| crystal | symmetry | functional | volume [Å³ per atom] | experimental value |
|---|---|---|---|---|
| monoclinic strontium cobalt tungstate | P2_1/c | r²SCAN+U | 12 | volume 12.39 Å³/atom (diffraction) |